{"compound": "NbWSiC3", "space_group": "P3m1", "system": "neutral Si-on-W antisite, 24-atom cell", "method": "DFT-PBEsol", "N(E) within ~0.4 eV of EF [states/eV per atom]": 0.381}
{"compound": "Au₅Zn₂Al₂", "space_group": "C2/m", "system": "(001) facet, thickness t = 20.7 Å", "method": "r2SCAN+SOC", "remark": "doubtful: it includes the strain energy of another functional's geometry", "specific surface energy [J/m^2]": 0.69}
{"compound": "Cu₂AlBSe₄", "space_group": "I4̄", "system": "(100) facet, thickness t = 5.4 Å", "method": "HISS+SOC", "remark": "doubtful: the cells may differ in a second way, such as a distortion that only some of them made, so their differences needn't come from the stated change", "calculated direct band gap [eV]": 2.380}
{"compound": "Ti₂NAs", "space_group": "R3m", "system": "(112̄0) facet, thickness t = 4.7 Å", "method": "DFT (r2SCAN)", "ionization energy [eV]": 4.16}
{"compound": "InAl3P4", "space_group": "Cm", "method": "hybrid DFT (HSE06)", "calculated bandgap energy [eV]": 2.41}
{"compound": "Cd₂Zn₄S₃Se₃", "space_group": "Pm", "method": "DFT (LDA)", "calculated largest energy gap near the Fermi level [eV]": 1.054, "calculated gap between the highest occupied and lowest unoccupied levels [eV]": 1.054}
{"compound": "A15 V₃Sn", "method": "HISS", "average volume per atom [Å^3/atom]": 14.6, "measured": "volume 15.23 Å³/atom (diffraction)"}
{"compound": "ordered Sn₀.₈Ge₀.₂S₀.₈Se₁.₂", "space_group": "Cm", "system": "two-dimensional (2D) nanosheet, 2 monolayers", "method": "DFT (LDA)", "electron affinity χ [eV]": 5.76}
{"compound": "ordered ZrIBr₀.₂₅Cl₀.₇₅", "space_group": "P1", "method": "r2SCAN+D3(BJ)", "calculated bandgap energy [eV]": 0.40}
{"compound": "AuSnBi", "space_group": "P3m1", "system": "(112̄0) facet, thickness t = 6.3 Å", "method": "hybrid DFT (HSE06)", "calculated bandgap energy [eV]": 0.00}
{"compound": "BiSb₃Se₄Te₂", "space_group": "Cm", "system": "two-dimensional (2D) nanosheet, 1 ML", "method": "HLE17", "remark": "doubtful", "electron affinity χ [eV]": 5.75}
{"compound": "Mn₂Al₅", "space_group": "R3̄m", "system": "neutral manganese vacancy, 28-site supercell", "method": "HISS", "N(E) within ~0.4 eV of EF [states/eV per atom]": 0.231}
{"compound": "orthorhombic GdInO₃", "system": "(001) facet, thickness t = 8.3 Å", "method": "DFT (r2SCAN)", "specific surface energy [J/m^2]": 1.41}
{"compound": "TaRu3Co2Al4", "space_group": "Amm2", "system": "(010) surface, 8.4 Å film", "method": "DFT (r2SCAN)", "remark": "doubtful", "work function Φ [eV]": 4.71}
{"compound": "Ag2HgGeSe2Te2", "space_group": "C2", "method": "HISS", "calculated largest energy gap near the Fermi level [eV]": 0.807, "calculated gap between the highest occupied and lowest unoccupied levels [eV]": 0.807}
{"compound": "Mg3Pt12Bi", "space_group": "P4/mmm", "system": "neutral Pt vacancy (site 1 of 5), 32-atom cell", "method": "DFT (r2SCAN)", "N(E) within ~0.4 eV of EF [states/eV per atom]": 0.663}
{"compound": "Li₃PdGa₂Al₃", "space_group": "P6̄2m", "method": "DFT (r2SCAN)", "N(E) within ~0.4 eV of EF [states/eV per atom]": 0.280}
{"compound": "ordered InAs₀.₇₅Sb₀.₂₅", "space_group": "P4̄m2", "system": "neutral indium vacancy (next to 2 As and 2 Sb), 32-atom host supercell, chemical potentials taken from the elemental phases", "method": "DFT (r2SCAN)", "remark": "doubtful", "ΔEf [eV]": 2.72}
{"compound": "Pd9AuSn2", "space_group": "P4/mmm", "system": "neutral Sn vacancy, 24-atom cell", "method": "DFT (r2SCAN)", "N(E) within ~0.4 eV of EF [states/eV per atom]": 0.867}
{"compound": "Zr₂V₃Pt", "space_group": "P6₃/mmc", "system": "(101̄0) facet, thickness t = 4.4 Å", "method": "r2SCAN+SOC", "remark": "doubtful: it includes the strain energy of another functional's geometry", "specific surface energy [J/m^2]": 2.34}
{"compound": "ordered WSSe₀.₅Te₀.₅", "space_group": "Cm", "system": "two-dimensional (2D) nanosheet, 1 ML", "method": "r2SCAN+D3(BJ)", "calculated bandgap energy [eV]": 1.58}
{"compound": "NaAuO2", "space_group": "Cmcm", "method": "r2SCAN+D4", "calculated bandgap energy [eV]": 1.47}
{"compound": "Sn6Ge3Si5", "space_group": "Cm", "system": "Ga substituting for Sn (site 3 of 6), 1 in 18", "method": "DFT (r2SCAN)", "substitution energy [eV]": -0.37}
{"compound": "InSbSe", "system": "two-dimensional (2D) nanosheet", "method": "DFT-PBEsol", "remark": "doubtful", "ionization energy [eV]": 5.22}